Computed values

AgEuFTe (P4/nmm) by PBEsol -> atomic volume 21.0 Å³/atom
BaIrK₂O₄ (I4̄m2), (001) plane strained biaxially by +1% by HSE06 -> out-of-plane strain ε_⊥ for the (001) orientation -0.531 %
GaPd₃ (P6₃/mmc) by HSE06 -> formation enthalpy -0.61 eV/atom
IrCoNi2Si8 (R-3m), at 6 GPa by PET-OMat-S (machine-learned potential) -> atomic volume 13.3 Å³/atom
PdCu2Zn2 (R-3m) by PBEsol -> atomic volume 12.8 Å³/atom
Cd₂SSe₂Zn (Cmc2₁), -1.2% strain applied along the [100] axis by PBEsol -> hole effective mass (harmonic mean over directions) 0.227 m₀, elastic strain energy 0.712 meV per atom, σ (uniaxial, tension positive) -0.680 GPa
GaInN₄SnZn (Amm2), Cm ordering, 50% unlike pairs by r2SCAN+rVV10 (remark: doubtful: it includes the strain energy of another functional's geometry) -> energy relative to the Pm ordering 18.99 meV per atom
Y2As (P4/nmm) by rMS-RPBEl -> atomic volume 25.1 Å³/atom
C40 CrSi2 (P6222), +0.75% biaxial strain in the (0001) plane by PET-MAD-S 1.6 (machine-learned potential) -> atomic volume 11.8 Å³/atom; vs measured: unstrained CrSi2 (P6422): volume = 12.02 Å³/atom (diffraction)
AlCo₂Ta (Fm3̄m), (110) plane strained biaxially by -2% by r²SCAN -> density of states N(E) averaged over approximately E_F ± 0.2 eV 0.201 states/eV per atom, avg. Fermi velocity v_F 4.817 10⁵ m/s, spin polarization ratio near the Fermi energy 100 %, maximum spin magnetic moment on a single atom 1.135 μ_B; vs measured: unstrained AlCo2Ta (Fm-3m): ordered moment = 0.75 μB (for Co)
AsAuSe₂Y₄ (P2/m) by r²SCAN -> formation enthalpy -1.71 eV/atom
Co₄Ni (Immm) by PBEsol+DMFT -> maximum PM-phase persistent d-shell moment 0.890 μ_B, max. d-shell μ_inst 1.647 μ_B, m*/m_band 2.345